Zr$_{2}$SOH$_{2}$Br$_{2}$ in Pm, monoclinic was studied in mTASK, where its directionally averaged hole effective mass (harmonic mean) equals 1.076 m_0 and its median optical excitation energy equals 7.106 eV. intermetallic CoIn$_{2}$ in Fm-3m, cubic was studied in PET-OMat-S (machine-learned potential), where its cell volume per atom equals 19.9 Å^3/atom. In the lab, CoIn2 (Fddd) shows a volume of 18.46 Å³/atom (diffraction). Within r2SCAN, intermetallic Co$_{4}$Ga$_{3}$Sn in R-3m, rhombohedral is found to have a cell volume per atom of 12.5 Å^3/atom. PdCu2Zn2 in R-3m was studied in LDA, where its cell volume per atom equals 12.4 Å^3/atom. Mg2Cd3SeSTe3 in C2221 was studied in TASK, where its directionally averaged hole effective mass (harmonic mean) equals 0.521 m_0. Within r2SCAN, intermetallic Fe$_{2}$CoPt$_{3}$Ni$_{2}$ in R3m, rhombohedral is found to have a cell volume per atom of 13.1 Å^3/atom. Within HSE06, titanium palladium nickel germanide (TiPdNi$_{2}$Ge$_{2}$) in P4mm, tetragonal is found to have a magnetization M of 0.34 μ_B/atom. Within MACE-MPA-0 (machine-learned potential), intermetallic Fe$_{2}$Ir$_{4}$GaAl in P4/mmm, tetragonal is found to have a cell volume per atom of 14.0 Å^3/atom. Within vdW-DF3-opt1, yttrium iridium phosphide (YIrP) in P-6m2, hexagonal is found to have a bulk modulus B of 144 GPa. copper(II) chromate (CuCrO$_{4}$) in Cmcm, orthorhombic was studied in PBEsol+DMFT (remark: doubtful: this method may have relaxed the cell to another structure than the given one), where its computed band gap E$_{g}$ equals 1.32 eV. Cu$_{2}$Ni$_{2}$TeO$_{6}$ in C2/m, monoclinic was studied in HSE06, where its largest local spin magnetic moment μ$_{spin}$ equals 1.718 μ_B. Within r²SCAN+D3(BJ), indium selenide (InSe$_{3}$) in Cmcm, orthorhombic is found to have an E$_{f}$ of -0.16 eV/atom.